r2SCAN+D3(BJ) predicts that orthorhombic YSeI (space group Pmmn) ((001) in-plane biaxial strain of -3%) has an E(ε) − E(0) of 16.86 meV/atom and a ⟨σ<sub>∥</sub>⟩ (tension positive) of -2.583 GPa. GFN1-xTB (tight binding) predicts that orthorhombic Ga<sub>2</sub>Al<sub>3</sub>P<sub>3</sub>As<sub>2</sub> (space group Imm2) has an isotropic shear modulus μ (Hill approximation) of 34.97 GPa, a Young's modulus (Voigt–Reuss–Hill average) of 89.39 GPa, a polycrystalline Poisson's ratio ν (Hill average) of 0.278, an empirical-model Hv of 5.280 GPa, a speed of sound (longitudinal, polycrystalline) of 5.699 km/s and a polycrystalline shear wave velocity of 3.159 km/s. TM gives Au2InSn (space group R3m) (remark: doubtful) an average Fermi velocity of 10.59 10⁵ m/s. vdW-DF3-opt1 gives α-MoB a cell volume per atom of 10 A^3/atom. When MoB (I41/amd) is measured, the volume is 10.23 Å³/atom (diffraction). HSE06 predicts that tetragonal Mg<sub>3</sub>CdO<sub>4</sub> (space group P4/mmm) (at the lattice parameters of Mg<sub>3</sub>ZnO<sub>4</sub>) has a calculated VBM–CBM gap of 3.3 eV. r2SCAN+SOC predicts that trigonal SnGe<sub>4</sub>Pb<sub>7</sub> (space group P3m1) has a density of states N(E) averaged over approximately E<sub>F</sub> ± 0.4 eV of 0.532 states/eV per atom. HSE06 gives tetragonal Mn<sub>3</sub>PdAs (space group P-4m2) a density of states N(E) averaged over approximately E<sub>F</sub> ± 0.4 eV of 0.243 states/eV per atom and a maximum spin magnetic moment on a single atom of 4.585 μB. r2SCAN+D3(BJ)-ATM predicts that rhombohedral CdSiF<sub>6</sub> (space group R-3) has a formation energy from the elements of -3.1 eV per atom. PBEsol predicts that ZrWIr6 (space group P4/mmm) (on the lattice of TaWIr6) has a bulk resistivity at room temperature of 8 μΩ-cm. rVV10 gives monoclinic Nb<sub>2</sub>CdCl<sub>6</sub> (space group C2/m) a lowest zone-centre optic mode frequency (negative when imaginary) of 44.13 cm-1. optB88-vdW predicts that Rb2SBr4I2 (space group C2/m) (remark: doubtful) has a harmonic average of the effective mass of holes over crystal directions of 0.948 m₀. r2SCAN predicts that HfNb5N6 (space group P-6m2) has a calculated VBM–CBM gap of 0.0 eV. PBEsol predicts that trigonal LaIn<sub>2</sub>Ge<sub>2</sub> (space group P-3m1) has a formation energy from the elements of -0.4 eV per atom. r2SCAN gives orthorhombic SiC (space group Pnnm) (at p = 9 GPa) a lowest zone-centre optic mode frequency (negative when imaginary) of 196.5 cm-1. r2SCAN+D3(BJ) gives K2SrSnS4 (space group I-42m) (-3% biaxial strain in the (001) plane) a static k value of 9. r2SCAN gives tetragonal CdCuOS (space group P4/nmm) a bulk modulus K of 64 GPa. r2SCAN predicts that hcp Hf ((10-10) in-plane biaxial strain of -1%) has a cell volume per atom of 22 A^3/atom. In the lab, unstrained Hf (P63/mmc) shows a volume of 22.38 Å³/atom (diffraction). HSE06 gives tetragonal TaMoVCrC<sub>2</sub> (space group P4mm) (ε_[110] = +2%, uniaxial) a density of states N(E) averaged over approximately E<sub>F</sub> ± 0.2 eV of 0.423 states/eV per atom, an E(ε) − E(0) of 8.127 meV/atom and a σ<sub>uniaxial</sub> (tensile > 0) of 10.97 GPa. HSE06 gives tetragonal Ti<sub>2</sub>Pt<sub>2</sub>Au<sub>2</sub>InAl (space group P-4m2) (at the lattice parameters of Ti<sub>2</sub>Pt<sub>2</sub>Cu<sub>2</sub>InAl) a calculated VBM–CBM gap of 0.0 eV. PBEsol predicts that TiNbO4 (space group I-4m2) (-1% uniaxial strain along [001]) has a calculated VBM–CBM gap of 0.0 eV. HSE06 predicts that tetragonal Ru<sub>4</sub>PtAl<sub>5</sub> (space group P4/mmm) (at the lattice parameters of Co<sub>4</sub>PtAl<sub>5</sub>) has a calculated VBM–CBM gap of 0.0 eV. r2SCAN+rVV10 predicts that rhombohedral graphite (C) (space group R-3m) (+1.12% shear strain between [1-100] and [11-20]) has a mean nearest-neighbour distance of 1.413 angstrom, a distance from carbon to the closest atom in its first coordination shell of 1.413 angstrom and a maximum first-shell C–neighbour separation r<sub>max</sub> of 1.422 angstrom. PET-MAD-S 1.6 (machine-learned potential) predicts that MgAuZn2 (space group I4/mmm) has a formation energy from the elements of -0.3 eV per atom. PBEsol predicts that tetragonal SrMgAgSn<sub>2</sub> (space group I-4m2) (ε_[001] = -1.5%, uniaxial) has a lowest zone-centre optic mode frequency (negative when imaginary) of 34.27 cm-1.